First-principles data

Calculations on wurtzite boron monophosphide in P6_3mc, #186 with LDA yield a hole mass (harmonic mean over directions) of 0.368 m_e.
Calculations on lanthanum oxytelluride in I4/mmm, #139 with GGA-PBEsol (remark: doubtful) yield a hole mass (harmonic mean over directions) of 0.490 m_e.
With GGA-PBEsol, we obtain for Al3P2As in Imm2, #44 a hole mass (harmonic mean over directions) of 0.355 m_e, a shear modulus (Hill average) of 43.65 GPa, a Young's modulus (Hill average) of 111.2 GPa, a Poisson's ratio (Hill average) of 0.274 and a Vickers hardness (empirical estimate) of 6.592 GPa.
Calculations on delafossite CuRhO2 with r²SCAN (remark: doubtful) yield a hole mass (harmonic mean over directions) of 2.112 m_e.
With r²SCAN, we obtain for BPSe4 in I-4, #82 a hole mass (harmonic mean over directions) of 0.434 m_e.
Calculations on wurtzite magnesium selenide in P6_3mc, #186 with MS2 yield a hole mass (harmonic mean over directions) of 0.641 m_e.
With r²SCAN, we obtain for CaMgS2 in P4/mmm, #123 a hole mass (harmonic mean over directions) of 0.494 m_e and an energy of mixing from CaS and MgS in the Fm-3m structure of 86.39 meV/atom.
Calculations on indium(III) phosphide (+1.2% uniaxial strain along [111]) with PBE+D3(BJ) yield a hole mass (harmonic mean over directions) of 0.114 m_e. In the lab, unstrained InP (F-43m) shows a hole mass of 0.64 m_e (weighted average).
With GGA-PBE, we obtain for cubic BAs in F-43m a hole mass (harmonic mean over directions) of 0.231 m_e, a shear modulus (Hill average) of 125.0 GPa, a Young's modulus (Hill average) of 285.0 GPa, an elastic constant C11 of 266.6 GPa, an elastic constant C12 of 64.49 GPa and an elastic constant C44 of 144.2 GPa. As measured, it has a shear modulus of 128 GPa (zinc blende, single crystal, from measured elastic constants), a Young's modulus of 388 GPa (cubic, single crystal), a C11 of 285 GPa (cubic, single crystal, 298 K), a C12 of 76 GPa (single crystal, 295 K, picosecond interferometry) and a C44 of 173 GPa (single crystal, 295 K, picosecond interferometry).
With GGA-PBEsol, we obtain for rock-salt magnesium sulphide in Fm-3m, #225 a hole mass (harmonic mean over directions) of 0.484 m_e, a shear modulus (Hill average) of 55.19 GPa, a Young's modulus (Hill average) of 134.3 GPa, an elastic constant C11 of 154.1 GPa and an elastic constant C12 of 41.47 GPa.
With mBJ, we obtain for ZrSiC2 in R3m, #160 (+1.5% uniaxial strain along [0001]) a hole mass (harmonic mean over directions) of 0.731 m_e.
Calculations on MgZnSe2 in P3m1, #156 (+2% biaxial strain in the (0001) plane, other dimensions held) with GGA-PBEsol yield a hole mass (harmonic mean over directions) of 0.377 m_e, an energy relative to the unstrained cell of 6.918 meV/atom and a mean in-plane stress, positive in tension of 2.298 GPa.
Calculations on zinc germanium dinitride in R-3m, #166 (+2.4% biaxial strain in the (0001) plane, other dimensions held) with RPBE yield a hole mass (harmonic mean over directions) of 0.671 m_e, an energy relative to the unstrained cell of 16.42 meV/atom and a mean in-plane stress, positive in tension of 10.39 GPa.
Calculations on zinc-blende aluminium phosphide (+0.8% uniaxial strain along [001]) with r2SCAN+D4 yield a hole mass (harmonic mean over directions) of 0.367 m_e, an energy relative to the unstrained cell of 0.379 meV/atom and a uniaxial stress, positive in tension of 0.761 GPa.
With PBE+D3(BJ), we obtain for zinc telluride a hole mass (harmonic mean over directions) of 0.185 m_e. Experimentally, ZnTe (F-43m) has a hole mass of 0.65 m_e (zincblende).
With GGA-PBE, we obtain for CuAu-ordered GaAlAs2 in P-4m2, #115 (+1.6% uniaxial strain along [001]) a hole mass (harmonic mean over directions) of 0.149 m_e.